Simulation summary

A neutral In vacancy (next to 8 Hf and 4 In) in Hf5In3 (Cmmm) (32-atom cell) was studied in r2SCAN+SOC, where its density of states N(E) averaged over approximately E_F ± 0.4 eV equals 0.778 states/eV per atom.
monoclinic Zr8C3N2 (C2/m) was studied in PET-OMat-S (machine-learned potential), where its softest optical mode frequency at q = 0 (negative if unstable) equals 156.5 cm⁻¹.
Within r2SCAN+SOC, the (001) face of tetragonal Pt2Cu (I4/mmm) (11.2 Å slab) is found to have a calculated band-gap energy of 0.00 eV.
Within DFT (PBEsol), Hf2CoCuGe2 (P3m1) is found to have an atomic volume of 15.3 Å³ per atom.
The (010) surface of Rb2Pd3S4 (Fddd) (5.4 Å film) was studied in r2SCAN+rVV10, where its electron affinity equals 3.50 eV.
Within MACE-MPA-0 (machine-learned potential), tetragonal ordered In0.8Al0.2N (I-4m2) is found to have a Hill shear modulus of 54.68 GPa, an E_VRH of 143.6 GPa, an elastic constant C11 of 214.9 GPa, an elastic constant C12 of 55.55 GPa, an elastic constant C13 of 109.0 GPa and an elastic constant C33 of 174.4 GPa.
Sn substituting for Ge (site 1 of 2) in ScGeSbTe4 (Cm) (25% Sn) was studied in hybrid DFT (HSE06), where its lattice parameter a equals 13.75 angstrom, its unit-cell parameter b equals 6.009 angstrom and its mean distance between the dopant and its 6 nearest neighbours equals 3.133 angstrom.
Substitutional Sb on the Si site in wurtz-stannite Ag2CdSiS4 (1/4 substitution) was studied in AM05 (remark: doubtful: it includes the strain energy of another functional's geometry), where its substitutional energy equals 2.50 eV.
Within DFT (r2SCAN), substitutional Al on the Pt site (next to 11 Cu and 1 Pt) in monoclinic Pt3Cu8 (C2/m) (1/9 substitution) is found to have a density of states N(E) averaged over approximately E_F ± 0.4 eV of 0.330 states/eV per atom.
A neutral Se-site vacancy (site 2 of 2) in rhombohedral PdNi3Se6 (R3) (30-atom supercell, referenced to the pure elements) was studied in BEEF-vdW (remark: doubtful: it includes the strain energy of another functional's geometry), where its E_form equals 0.77 eV.
The (100) face of orthorhombic Ba2AuSe (Pmmn) (9.1 Å slab) was studied in DFT (PBEsol), where its calculated band-gap energy equals 0.00 eV.
F substituting for C in Ta3Al2C (P4132) (1 in 4) was studied in r2SCAN+rVV10+SOC, where its substitutional energy equals 0.48 eV.
Within PET-OMat-S (machine-learned potential), the (10-10) face of C14 Nb2Ni3Si (4.2 Å slab) is found to have a γ_surf of 2.27 J/m^2.
Within DFT (LDA), the (001) surface of ZrTa2C3 (I4/mmm) (20.3 Å film) (remark: doubtful: it includes the strain energy of another functional's geometry) is found to have a γ_surf of 2.06 J/m^2.
cubic IrRhZnSi (F-43m) was studied in DFT (PBEsol), where its softest optical mode frequency at q = 0 (negative if unstable) equals 162.5 cm⁻¹.
A neutral Zn interstitial in tetragonal BaZn3Ga (I4mm) (25 atoms/cell) was studied in SOGGA, where its density of states N(E) averaged over approximately E_F ± 0.4 eV equals 0.440 states/eV per atom.
Substitutional Se on the O site in rutile vanadium dioxide (Se doping level: 25%) was studied in HISS, where its total magnetization of the cell equals 2.286 μ_B and its maximum atom-resolved spin moment equals 1.233 μ_B.
Within HSE12s, the (110) face of monoclinic Ag2CuIn4 (C2/m) (8.1 Å slab) (remark: doubtful: it includes the strain energy of another functional's geometry) is found to have a γ_surf of 0.72 J/m^2.
monoclinic Ba4Bi7Sb (P2/m) was studied in DFT (r2SCAN), where its atomic volume equals 36.2 Å³ per atom.
Within MACE-MPA-0 (machine-learned potential), the (010) surface of InPd4Sb3 (Imm2) (11.2 Å film) is found to have a γ_surf of 0.89 J/m^2.
The (11-20) face of hcp tin (10.1 Å slab) was studied in DFT (r2SCAN) (remark: doubtful), where its density of states N(E) averaged over approximately E_F ± 0.2 eV equals 0.554 states/eV per atom.
orthorhombic CsAuTe (Pmma) was studied in PBEsol+D3(BJ) (remark: doubtful: it includes the strain energy of another functional's geometry), where its formation energy from the elements equals -0.50 eV/atom.
Substitutional Bi on the Mn site in rhombohedral Ag4Mn3Te8 (R-3m) (1/6 substitution) was studied in DFT (r2SCAN), where its substitutional energy equals 1.01 eV.
The (001) face of tetragonal Pd2Te (I4/mmm) (8.2 Å slab) was studied in DFT (r2SCAN), where its density of states N(E) averaged over approximately E_F ± 0.2 eV equals 0.602 states/eV per atom.
Measurements on bulk TaSi2 (P6422) find a band gap of 0 eV (a metal, no gap). Within DFT (PBEsol), the (11-20) face of C40 tantalum disilicide (P6_422) (3.2 Å slab) is found to have a calculated band-gap energy of 0.00 eV.
Within DFT (r2SCAN), the (110) face of tetragonal Rh8Ni (I4/mmm) (5.6 Å slab) is found to have a mean NN distance of 2.584 angstrom, a height difference between the highest and lowest nuclei in the film of 3.600 angstrom and a minimum distance between any two atoms of 2.581 angstrom.
The (001) face of orthorhombic SrAg2GeS4 (I222) (11.4 Å slab) was studied in hybrid DFT (HSE06), where its γ_surf equals 0.30 J/m^2.
Within DFT (PBEsol), the (100) surface of EuAu2Ge2 (I4/mmm) (8.8 Å film) is found to have a γ_surf of 0.98 J/m^2.
Within DFT (PBEsol), a neutral Pd vacancy (next to 12 Au) in Pd3Au7 (C2/m) (30-atom cell) is found to have a density of states N(E) averaged over approximately E_F ± 0.4 eV of 0.401 states/eV per atom.
Within DFT (PBEsol), monoclinic BaSrCo4O6 (C2/m) (remark: doubtful: it relaxed to a cell whose proportions differ from the given one's by over 8%) is found to have an atomic volume of 13.5 Å³ per atom.
The (010) face of orthorhombic MnFe2Co8Ni (Cmm2) (5.2 Å slab) was studied in DFT (PBEsol), where its E_vac − E_F equals 4.86 eV.
A neutral H interstitial in CaB2H8 (P42/m) (44-atom cell, from the pure elements) was studied in WC (remark: doubtful: it includes the strain energy of another functional's geometry), where its E_form equals 2.35 eV.